Simulation summary

DD-RSH-CAM with spin-orbit coupling predicts that Cd4TeS3 (I-42m) has a computed bandgap energy of 2.15 eV.

r2SCAN meta-GGA predicts that the (20-21) surface of Ti3SiN2 (P63/mmc) has a surface formation energy of 1.81 J m-2.

Boltzmann equation in r²SCAN gives monoclinic PbTi2O6 (C2/m) a proportion of κL due to wave-like phonon tunnelling at 300 K (Boltzmann equation, r2SCAN) of 8.80 %, an anisotropy factor κ_lat(max)/κ_lat(min) at T = 300 K from the BTE with the r2SCAN meta-GGA of 1.50, a smallest principal value of the lattice thermal conductivity tensor at 300 K from the Boltzmann transport equation with r²SCAN of 4.78 W/mK, a mean relative phonon linewidth at 300 K (BTE, r2SCAN) of 3.06 %, a direction-averaged lattice contribution to the thermal conductivity at 300 K from Boltzmann transport theory at the r2SCAN level of 5.70 W/mK and a direction-averaged κL (r2SCAN, 300 K, 20 nm grains) of 3.06 W/mK.

r2SCAN meta-GGA gives cubic ordered GaAs0.75P0.25 (P-43m) an enthalpy of formation of -0.47 eV/atom.

r²SCAN+rVV10 gives RbCuBr2 (Cmcm) an enthalpy of formation of -1.15 eV/atom.

HSE06 hybrid DFT gives defect chalcopyrite HgGa2Te4 a computed bandgap energy of 1.53 eV.

r2SCAN meta-GGA gives Sr3Al2Sn4 (C2/m) an incompressibility of 41 GPa.

As measured, SnS (Pnma) has a shear modulus of 14.5 GPa (ultrasonic pulse echo) and a Young's modulus of 39.6 GPa (ultrasonic pulse echo). r²SCAN+rVV10 gives orthorhombic SnS (Pnma) a shear modulus G of 22 GPa and a Young's modulus of 54 GPa.

Meep, on r²SCAN+rVV10 predicts that Ni2MnGa (I4/mmm) has an extinction ratio of the wire-grid polariser at a wavelength of 365 nm of 26.3 dB and a wire grid polarizer transmission (365 nm) of 66 %.

G0W0@r²SCAN, before the exciton gives FeAsS (P21/c) a computed Eg (G0W0, no excitonic correction) of 0.90 eV.

When Ru2Sn3 (P-4c2) is measured, the volume is 18.88 Å³/atom (diffraction). r2SCAN meta-GGA gives orthorhombic Ru2Sn3 (Pbcn) a V/N of 19.1 Å³/atom.

r²SCAN+rVV10 predicts that orthorhombic CsNa2P (Pmmn) has a magnetization M of 0.00 μB per atom.